{"compound": "Mg2NbN3", "space_group": "C2/m", "method": "DFT (r2SCAN)", "high-frequency dielectric constant ε∞ (r2SCAN)": 8.35}
{"compound": "LiCuTiBr6", "space_group": "P1", "method": "HSEsol", "calculated bandgap energy [eV]": 1.88}
{"compound": "Mn3Pd2F10", "space_group": "P42/mnm", "method": "r2SCAN+U", "cell volume per atom [Å^3/atom]": 13.5}
{"compound": "MoNiNaF6", "space_group": "P4_2nm, no. 102", "method": "r2SCAN+U", "formation energy per atom [eV per atom]": -2.69}
{"compound": "LiCsCl2", "space_group": "P3_221, no. 154", "method": "hybrid DFT (HSE06)", "calculated minimum direct band gap [eV]": 6.59}
{"compound": "Al4NiFe4W", "space_group": "R-3m, no. 166", "method": "DFT (r2SCAN)", "density ρ [g/cc]": 8.00, "energy relative to the most stable decomposition products [meV atom⁻¹]": 65, "E_coh [eV per atom]": 4.81, "electronic DOS g(EF) [per eV per atom]": 0.21}
{"compound": "Cu2Sr11S7", "space_group": "R3m, no. 160", "system": "no spin", "method": "DFT (r2SCAN)", "cell volume per atom [Å^3/atom]": 31.2}
{"compound": "Fe3CoRh4", "space_group": "Im-3m", "method": "DFT (r2SCAN)", "formation energy per atom [eV per atom]": -0.18}
{"compound": "ZrCuCsTe3", "space_group": "P2_1/m, no. 11", "method": "hybrid DFT (HSE06)", "calculated bandgap energy [eV]": 0.52}
{"compound": "FeKO2", "space_group": "P3_121, no. 152", "method": "r2SCAN+U", "largest local moment [μB]": 3.66, "saturation magnetization [T]": 0.00, "energy advantage of parallel spin alignment over the best alternative arrangement [meV per magnetic atom]": -345, "measured": "FeKO2 (Pbca): ordered moment 3.91 μB (for Fe, neutron powder diffraction)"}
{"compound": "Au2CuMg3Ho3", "space_group": "P-62m, no. 189", "method": "DFT (r2SCAN)", "density ρ [g/cc]": 8.71, "energy relative to the most stable decomposition products [meV atom⁻¹]": -11, "electronic DOS g(EF) [per eV per atom]": 0.65}
{"compound": "Sr2NiFeO6", "space_group": "P4/mmm", "method": "DFT (r2SCAN)", "formation energy per atom [eV per atom]": -2.05}
{"compound": "LuBiCl6", "space_group": "R-3", "method": "hybrid DFT (HSE06)", "calculated minimum direct band gap [eV]": 4.77}
{"compound": "CsNaRu2O6", "space_group": "C2/m", "method": "r2SCAN+rVV10", "density ρ [g/cc]": 4.46, "energy relative to the most stable decomposition products [meV atom⁻¹]": 25, "E_coh [eV per atom]": 4.65}
{"compound": "CoO2H2", "space_group": "Fdd2, no. 43", "method": "DFT (r2SCAN)", "formation energy per atom [eV per atom]": -1.04, "measured": "CoO2H2 (phase not stated): formation enthalpy -539.7 kJ/mol, or -1.119 eV/atom (precipitated)"}
{"compound": "Ga2Fe6C", "space_group": "Fm-3m, no. 225", "method": "DFT (r2SCAN)", "net magnetization [μB per atom]": 0.00}